Simulation summary

ZrNbAg2 intermetallic (Amm2) / GGA-PBEsol (remark: doubtful: it includes the strain energy of another functional's geometry) / energy of formation 0.13 eV per atom
hcp Pd, -1% biaxial strain in the (10-10) plane / GFN1-xTB (tight binding) / volume 15.9 Å³ per atom [experiment: unstrained Pd (Fm-3m): volume 14.71 Å³/atom (diffraction)]
copper scandium oxide CuScO2 (P-6m2), at 2.5 GPa / GGA-PBEsol / volume 11.8 Å³ per atom [experiment: CuScO2 (P63/mmc) at ambient pressure: volume 12.78 Å³/atom (11 K, diffraction)]
tin cadmium sulfide SnCdS2, ultrathin sheet, on the lattice of SnCdSe2 / r²SCAN / mean electron mass 0.39 electron masses
bcc Nb, +1.5% biaxial strain in the (001) plane / r2SCAN+SOC / computed band gap 0.00 eV [experiment: unstrained Nb (Im-3m): band gap 0 eV (a metal, no gap)]
orthorhombic perovskite KNbO3, started as Pm / GGA-PBE (remark: without LO-TO splitting) / top optical phonon 604 cm⁻¹ [experiment: highest zone-centre phonon 600 cm⁻¹ (orthorhombic perovskite, ceramic, 300 K, Raman)]
yttrium silver germanide YAgGe (P-62m), -1% uniaxial strain along [11-20] / GGA-PBE / energy relative to the unstrained cell 0.741 meV/atom / uniaxial stress, positive in tension -1.234 GPa
Al4SbPAs2 (Pm), -3% biaxial strain in the (001) plane, other dimensions held / GFN1-xTB (tight binding) / lowest optical phonon at the zone centre (negative if imaginary) -55.56 cm⁻¹